crystal  space group  system  functional  atomic volume [A^3/atom]  lab value
RbBiO3  Pm-3m  -2.4% uniaxial strain along [110]  GGA-PBEsol  15.3  -
trigonal ordered Cd0.25Hg0.75S0.5Se0.5  P3m1  -  GGA-PBEsol  27.1  -
hexagonal B2Mn  P6/mmm  biaxial ε∥ = -0.8%, (0001) plane  GGA-PBEsol  7.4  unstrained B2Mn (P6/mmm): volume 7.92 Å³/atom (diffraction)
rhombohedral ClNi3PSn2  R3m  [11-20] axis strained uniaxially by +2%  PET-OMat-S (machine-learned potential)  17.0  -
orthorhombic O6Si2Zr  C222  -  GGA-PBE  17.4  -
monoclinic C2N3Zr5  C2/m  -  PET-OMat-S (machine-learned potential)  12.5  -
Ni2Cu3Al3  C2/m  +1.5% biaxial strain in the (010) plane  EAM (force field)  13.7  -
monoclinic Al2Bi2Li3  C2/m  biaxial ε∥ = -0.8%, (100) plane  PET-OMAD-S (machine-learned potential)  22.5  -
rock-salt TaC  Fm-3m  -  GGA-PBEsol  10.9  volume 11.04 Å³/atom (diffraction)
cubic MgO  Fm-3m  [110] axis strained uniaxially by -1.5%  CHGNet 0.3.0 (machine-learned potential)  9.6  unstrained MgO (Fm-3m): volume 9.35 Å³/atom (300 K, diffraction)
monoclinic ordered NbWSe3.5Te0.5  Cm  biaxial ε∥ = -3%, (100) plane  GFN1-xTB (tight binding)  17.4  -
monoclinic O6Ti2Zr  C2  -  GGA-PBE  21.6  -
monoclinic GeO2Pb  Cm  -  vdW-DF-cx  16.9  -
tetragonal CuS2Zn  P4/nmm  at 2 GPa  rev-vdW-DF2  18.3  -
monoclinic ordered TiTa0.5Nb1.5N3  Cm  biaxial ε∥ = -2.4%, (100) plane  PET-OMat-S (machine-learned potential)  10.3  -
trigonal ordered Sn0.25Ge0.625Si0.125  P3m1  -  GGA-PBEsol  25.3  -